Computed values

Calculations on cubic perovskite PaRbO3 with DFT (r2SCAN) yield a mean atomic volume of 17 Å³/atom. Calculations on Sc6Ir2O (Fm-3m) with DFT (r2SCAN) yield a mean atomic volume of 18 Å³/atom. With DFT (r2SCAN), we obtain for Ca3Al2Si3O12 (Ia-3d) a mean atomic volume of 10 Å³/atom. Experiment gives it a volume of 10.44 Å³/atom (diffraction). With r2SCAN+rVV10, we obtain for cubic VTl3Se4 (I-43m, no. 217) a mean atomic volume of 29 Å³/atom.